β-Ag2MoO4: calculated and measured properties

Lattice constant a. Calculations give 9.069 Å with DFT (LDA), 9.306 Å with optB86b-vdW, 9.298 Å with DFT (r2SCAN), 9.257 Å with r2SCAN+D4, 9.3 Å with r2SCANh, 9.62 Å with vdW-DF2, 9.218 Å with DFT-PBEsol, 9.231 Å with HSEsol, 9.274 Å with SCAN, 9.431 Å with DFT-PBE, 9.506 Å with B3LYP, 9.381 Å with PBE0, 9.586 Å with BLYP and 9.385 Å with hybrid DFT (HSE06). Measurements give 9.26 Å (spinel).

Density. Calculations give 6.11 g/cm³ with derived from the RPA on the volume (on PBEsol's orbitals), 5.94 g/cm³ with DFT-PBE, 6.34 g/cm³ with HSEsol, 6.21 g/cm³ with DFT (r2SCAN), 6.03 g/cm³ with hybrid DFT (HSE06), 6.2 g/cm³ with r2SCAN+U, 6.32 g/cm³ with r2SCAN+rVV10 and 6.32 g/cm³ with r2SCAN+U+rVV10. Experiment gives 6.179 g/cm³ (spinel (H1_1)) and 6.18 g/cm³ (cubic, 298 K).

Highest zone-center phonon (calculated without LO-TO splitting). Calculations give 834 cm⁻¹ with PET-OMAD, harmonic, on a structure that the potential relaxed and DFT didn't, 838 cm⁻¹ with PBEsol, harmonic, on the crystal relaxed again in that, 789 cm⁻¹ with PET-OMat, harmonic, on a structure that the potential relaxed and DFT didn't, 834 cm⁻¹ with PBE+U, 829 cm⁻¹ with rev-vdW-DF2, 918 cm⁻¹ with PBE0, 838 cm⁻¹ with DFT-PBEsol, 866 cm⁻¹ with DFT (r2SCAN), 869 cm⁻¹ with r2SCAN+D4, 853 cm⁻¹ with MS2, 829 cm⁻¹ with RPBE, 921 cm⁻¹ with HSEsol, 867 cm⁻¹ with r2SCAN+rVV10 and 842 cm⁻¹ with DFT (LDA). Experiment gives 873 cm⁻¹ (powder, micro-Raman) and 872 cm⁻¹ (powder, 295 K, micro-Raman).